Measurements on Bi2Te3 (R-3m) find a volume of 33.87 Å³/atom (diffraction). We ran CHGNet 0.3.0+D3(BJ) (machine-learned potential) on bismuth telluride [R-3m] and found that its cell volume per atom is 33.5 Å³/atom.
We ran Stillinger-Weber (force field) on ordered CdS₀.₅Te₀.₅ [R3m] (at a pressure of 1 GPa) and found that its cell volume per atom is 28.5 Å³/atom.
We ran SevenNet-l3i5 (machine-learned potential) on ordered Ga₀.₇₅Al₀.₂₅P [Amm2] (at a pressure of 6 GPa) and found that its cell volume per atom is 19.5 Å³/atom.
When TaVN₂ [P-6] is calculated with GGA-PBEsol, the cell volume per atom is 10.2 Å³/atom.
We ran PET-MAD-S 1.6 (machine-learned potential) on ordered Ge₁.₅Si₁.₅N₄ [Pm] and found that its cell volume per atom is 11.3 Å³/atom.
When ordered In₀.₇₅Ga₀.₂₅N [C2/m] is calculated with GFN1-xTB (tight binding), the cell volume per atom is 13.4 Å³/atom.
We ran GGA-PBEsol on ZrNbH₄ [R-3m] and found that its cell volume per atom is 8.3 Å³/atom.
We ran GFN1-xTB (tight binding) on Al4PAs2Sb [R3m] and found that its cell volume per atom is 22.3 Å³/atom.
When double perovskite Ba₂LaIrO₆ [R-3] is calculated with GGA-PBE, the cell volume per atom is 16.1 Å³/atom.
When ordered ZnS₀.₈₇₅Te₀.₁₂₅ [P3m1] (-1.2% strain applied along the [11-20] axis) is calculated with GGA-PBEsol, the cell volume per atom is 20.1 Å³/atom.
When PbCdTe₂ [P3m1] (at a pressure of 1.5 GPa) is calculated with LDA, the cell volume per atom is 36.1 Å³/atom.
We ran GGA-PBE on L10 NiCu and found that its cell volume per atom is 11.4 Å³/atom.
When TaVS₅ [Pm] (at a pressure of 10 GPa) is calculated with GGA-PBE (remark: doubtful: it relaxed to a cell whose proportions differ from the given one's by over 8%), the cell volume per atom is 17.5 Å³/atom.
In experiments on unstrained BaAlBO3F2 (P63/m), the volume is 12.12 Å³/atom (diffraction). When BaAlBO3F2 [P-62c] (-0.75% uniaxial strain along [0001]) is calculated with r²SCAN, the cell volume per atom is 12.0 Å³/atom.
We ran rigid-ion Morse (force field) on Mg₂TiSiO₆ [R3] (-3.6% strain applied along the [0001] axis) and found that its cell volume per atom is 9.7 Å³/atom.
We ran GGA-PBE on ordered Sc₀.₅In₀.₅N [R-3m] (biaxially strained by -1% in the (0001) plane) and found that its cell volume per atom is 12.2 Å³/atom.